Simulation summary

At the r2SCAN level, ScTi2NbC4 (Imma) shows a ΔEf of -0.90 eV per atom.
At the TM level, Ca6PdAu5 (Cmmm) (remark: doubtful: it includes the strain energy of another functional's geometry) shows a ΔEf of -0.60 eV per atom.
According to MS-B86bl, ordered Hf0.5Ti1.5Ga (Pmc21) (remark: doubtful: it includes the strain energy of another functional's geometry) has a ΔEf of -0.37 eV per atom.
At the MACE-MPA-0 (machine-learned potential) level, B2 RhGa (Pm-3m) shows a ΔEf of -0.71 eV per atom. In experiments on RhGa (Pm-3m), the formation enthalpy is -146.4 kJ/mol (powder, high-temperature direct synthesis calorimetry).
According to r2SCAN, Mn3FeCo10 (Pm) (remark: doubtful) has a ΔEf of 0.05 eV per atom.
At the r2SCAN level, Pb8Se3Te5 (P2/m) shows a ΔEf of -0.56 eV per atom.
According to SevenNet-0 (machine-learned potential), Cr3CN (Cmcm) has a ΔEf of -0.40 eV per atom.
At the TM level, an isolated sheet of TaGaOCl4 (C2) (1 layer) (remark: doubtful: it includes the strain energy of another functional's geometry) shows a ΔEf of -1.51 eV per atom.
According to r2SCAN+SOC, Pd3CuGa2 (P4/mmm) (remark: doubtful: it includes the strain energy of another functional's geometry) has a ΔEf of -0.48 eV per atom.
At the PBEsol level, BaCaIr2O8 (C2) shows a ΔEf of -1.49 eV per atom.
According to r2SCAN+D3(BJ), TeSePtS6 (Cm) has a ΔEf of -0.06 eV per atom.
According to PBEsol, PtGaGe (F-43m) has a ΔEf of -0.50 eV per atom.
At the vdW-DF3-opt2 level, In3SnBi (P21/m) (remark: doubtful: it includes the strain energy of another functional's geometry) shows a ΔEf of 0.01 eV per atom.
At the OFR2 level, InAgCu6Ni4Sn4 (C2/m) (remark: doubtful: it includes the strain energy of another functional's geometry) shows a ΔEf of 0.00 eV per atom.
According to r2SCAN, Cs2K2Zn4Sb3P (Cm) has a ΔEf of -0.50 eV per atom.
According to r2SCAN+D3(BJ), In3Al3Se2Te4 (Cm) has a ΔEf of -0.50 eV per atom.
According to HSE06, an isolated sheet of ordered W0.5Mo0.5Te2 (Cmm2) (1 layer) (remark: doubtful: it includes the strain energy of another functional's geometry) has a ΔEf of -0.23 eV per atom.
According to MACE-MPA-0 (machine-learned potential), Mn2FeB2 (P4/mbm) has a ΔEf of -0.45 eV per atom.
According to r2SCAN+D3(BJ)-ATM, Zn2TiO4 (P4322) has a ΔEf of -2.38 eV per atom. When it is measured, the formation enthalpy is -1649.8 kJ/mol (tetragonal, 298 K).
According to PBEsol, Pb4SSe2Te (C2/m) has a ΔEf of -0.48 eV per atom.
According to r2SCAN, MgHfCuZn (F-43m) has a ΔEf of -0.16 eV per atom.
At the optB88-vdW level, GaVO4 (gallium vanadate) (C2/m) (remark: doubtful: it includes the strain energy of another functional's geometry) shows a ΔEf of -2.30 eV per atom.
At the PET-OMat-S (machine-learned potential) level, SrCu2Si2 (I4/mmm) shows a ΔEf of -0.35 eV per atom.
At the HSE06 level, Cu4InGaAl2S8 (Amm2) shows a ΔEf of -0.81 eV per atom.
According to PBEsol, Ca2ZrPbO6 (R3) has a ΔEf of -2.59 eV per atom.
At the r2SCAN level, ScRu4Sn6 (I-42m) shows a ΔEf of -0.26 eV per atom.
According to r2SCAN, Zr2CoPt (Pmc21) has a ΔEf of -0.70 eV per atom.
According to MS-B86bl, ZrVAg (P4/nmm) (remark: doubtful: it includes the strain energy of another functional's geometry) has a ΔEf of -0.03 eV per atom.
At the mBEEF level, RuPt4Pd3 (I4/mmm) (remark: doubtful: it includes the strain energy of another functional's geometry) shows a ΔEf of 0.01 eV per atom.
According to HSE06, Y4AlSe2 (Cmcm) (remark: doubtful: it includes the strain energy of another functional's geometry) has a ΔEf of -1.30 eV per atom.
At the N12 level, ordered LaGa0.5Al2.5 (Amm2) (remark: doubtful: it includes the strain energy of another functional's geometry) shows a ΔEf of -0.51 eV per atom.
According to r2SCAN+D3(BJ), Ca2Mg3Ir (P63/mmc) has a ΔEf of -0.23 eV per atom.